First-principles data

compound	symmetry	case	functional	volume [Å³/atom]	lab value
cubic ordered Al0.75In0.25N	P-43m	at 1.5 GPa	PET-MAD-S 1.6 (machine-learned potential)	11.5	-
tetragonal potassium lanthanum tantalum oxide (KLaTa2O6)	P4/mmm	-	MACE-MPA-0 (machine-learned potential)	13.3	-
Tl6TaNbO8	Amm2	-	MACE-MPA-0 (machine-learned potential)	22.6	-
tetragonal ordered CaCd0.5Zn0.5O2	P4/mmm	-	PBE+D3(BJ)	12.8	-
hexagonal CaY6Ag intermetallic	P-6m2	-	DFT-PBE	30.9	-
monoclinic TiNi3GeSi3	Pm	+1.5% biaxial strain in the (001) plane	DFT-PBE	13.7	-
tetragonal scandium oxide (Sc2O3)	P-421c	-	DFT-PBEsol	14.2	Sc2O3 (Ia-3): volume = 11.80 Å³/atom (diffraction)
L10 FePt	-	+0.5% biaxial strain in the (001) plane	PET-OMat-S (machine-learned potential)	13.0	unstrained FePt (P4/mmm): volume = 13.80 Å³/atom (diffraction)
tetragonal hafnium selenide (HfSe2)	P42/nmc	-	DFT-PBEsol	22.9	-
orthorhombic Fe2CoPd intermetallic	Pmmm	-	DFT-PBEsol	12.2	-
orthorhombic hafnium zirconium nitride (HfZrN)	Cmmm	-1.2% biaxial strain in the (100) plane	SevenNet-l3i5 (machine-learned potential)	15.7	-
trigonal ordered Cd0.5Zn0.5O	P3m1	-	MACE-MPA-0+D3(BJ) (machine-learned potential)	14.3	-
tetragonal titanium oxide (TiO2)	P42/nmc	-	DFT-PBE	10.2	TiO2 (P42/mnm): volume = 10.40 Å³/atom (diffraction)
rhombohedral yttrium scandium aluminum nitride (YSc3AlN5)	R3m	-	MACE-MPA-0 (machine-learned potential)	11.5	-
orthorhombic Cu3CSe	Pmmm	+1.5% uniaxial strain along [100]	SevenNet-l3i5 (machine-learned potential)	14.1	-
trigonal zirconium tin selenide (ZrSnSe4)	P-3m1	-	r2SCAN+rVV10	26.0	-
orthorhombic scandium niobium hydride (ScNbH2)	Pmmm	-	DFT-PBE	11.6	-
Ca2HfGeO6	P4/mmm	-	CHGNet 0.3.0 (machine-learned potential)	12.4	-
MnP-type PdSi	Pnma	-	DFT (LDA)	14.3	volume = 14.51 Å³/atom (diffraction)
GaAlSb2	R3m	at 0.5 GPa	DFT-PBE	29.8	-
hexagonal palladium nickel phosphide (PdNiP)	P-62m	-	PET-OMat-S (machine-learned potential)	12.7	-
AlOCl	Pmmn	-1% uniaxial strain along [100]	MACE-MPA-0+D3(BJ) (machine-learned potential)	15.4	unstrained AlOCl (Pmmn): volume = 16.71 Å³/atom (diffraction)
LiAg3Rh2O6	C2/m	-	MACE-MPA-0 (machine-learned potential)	12.9	-
hexagonal hafnium niobium aluminum carbide (HfNbAlC)	P-6m2	-	PET-MAD-S 1.6 (machine-learned potential)	15.4	-
rock-salt NbN	-	-	DFT-r2SCAN	11.0	volume = 10.47 Å³/atom (diffraction)
monoclinic ordered ZnS0.8Se0.2	Cm	-	WC	20.2	-
LiCuTa2O6	R3	-	SevenNet-0+D3(BJ) (machine-learned potential)	10.9	-
In5AlP5As	P3m1	+0.8% uniaxial strain along [1-100]	PET-OMAD-S (machine-learned potential)	25.1	-
tetragonal NbWAl6 intermetallic	P4/mmm	at 16 GPa	SevenNet-0 (machine-learned potential)	14.3	-
monoclinic Ta3Mo intermetallic	P2/m	-	DFT-PBEsol	17.0	-
In2PAs	P-4m2	+2.4% biaxial strain in the (001) plane	GFN1-xTB (tight binding)	27.6	-
Ni7Al2Si2	P-6m2	-	DFT-PBE	11.9	-